Computed values

LDA run on GeSe2 in I-42d, -1% biaxial strain in the (110) plane (remark: doubtful: it relaxed to a cell whose proportions differ from the given one's by over 8%) finished: volume = 25 Å³/atom
r2SCAN+D3(BJ)-ATM+SOC run on Nb2W4C3N3 in P3m1 finished: volume = 11 Å³/atom
SCAN+rVV10 run on C10H12N2 in Cc finished: volume = 8 Å³/atom; vs experiment: volume 8.86 Å³/atom (100 K, diffraction)
PET-MAD-S 1.6 (machine-learned potential) run on RbTlP in C2/m finished: volume = 31 Å³/atom
PET-OMat-S (machine-learned potential) run on TaFeGa5 in P4/mmm, -1.5% biaxial strain in the (001) plane finished: volume = 15 Å³/atom
PBEsol run on NaTaF6 in Fm-3m, +2% biaxial strain in the (111) plane finished: volume = 19 Å³/atom
MACE-MPA-0 (machine-learned potential) run on Mn5Co in P-62m finished: volume = 11 Å³/atom
rSCAN run on MgHf3N4 in Pm-3m finished: volume = 11 Å³/atom
MACE-MPA-0 (machine-learned potential) run on ordered Cs0.5K0.5NaTe in Pmma finished: volume = 38 Å³/atom
GFN1-xTB (tight binding) run on Ag8Pb in I4/mmm finished: volume = 19 Å³/atom
PBEsol run on Ti5Pt4NiGe5 in R3m, at 6 GPa finished: volume = 16 Å³/atom
HISS run on HfN in P63/mmc, -2.25% uniaxial strain along [0001] finished: volume = 11 Å³/atom; vs experiment: unstrained HfN (Fm-3m): volume 11.53 Å³/atom (diffraction)
CHGNet 0.3.0 (machine-learned potential) run on GdY3Cu2O8 in Amm2, +1% uniaxial strain along [010] finished: volume = 13 Å³/atom
PBEsol run on ZrPt2In5 in I4/mmm finished: volume = 20 Å³/atom
PBEsol run on In4ZrTe4 in P-1, +1% uniaxial strain along [001] finished: volume = 30 Å³/atom
MACE-MPA-0 (machine-learned potential) run on Ba3C in Cmme (remark: doubtful: it relaxed to a cell whose proportions differ from the given one's by over 8%) finished: volume = 42 Å³/atom
MS2 run on CrCu2 in I4/mmm (remark: not the ground state; doubtful) finished: volume = 11 Å³/atom
SevenNet-0+D3(BJ) (machine-learned potential) run on C4H6O2S2 in P-1 (remark: doubtful: it relaxed to a cell whose proportions differ from the given one's by over 8%) finished: volume = 11 Å³/atom; vs experiment: volume 10.92 Å³/atom (153 K, diffraction)
PBEsol run on YGe2TaO8 in I-4m2, +4.5% uniaxial strain along [001] finished: volume = 12 Å³/atom
r2SCAN run on gamma-Si3N4 in Fd-3m, +0.8% uniaxial strain along [110] finished: volume = 8 Å³/atom; vs experiment: unstrained Si3N4 (P63/m): volume 10.39 Å³/atom (200 K, diffraction)
HSE06+D3(BJ) run on BiTaS4 in P2/m finished: volume = 22 Å³/atom
PBEsol run on Zr8V3CrIr4 in Pm-3m finished: volume = 17 Å³/atom
PBEsol run on Cd6BeTe7 in R3m finished: volume = 33 Å³/atom
PBEsol run on Ag2GeSTe2 in Cmc21, +0.8% uniaxial strain along [100] finished: volume = 27 Å³/atom